As measured, Sn2Nb2O7 (Fd-3m) has a band gap of 2.22 eV (pyrochlore, cubic, powder, UV-vis diffuse reflectance). According to HSE06, Sn2Nb2O7 (Fd-3m) has a theoretical E_g (direct) of 1.80 eV and a theoretical SOC-corrected band gap of 1.56 eV.

At the HSE06 level, Sr2SnSe3 (P-3m1) shows a theoretical E_g (direct) of 1.93 eV and a theoretical SOC-corrected band gap of 1.86 eV.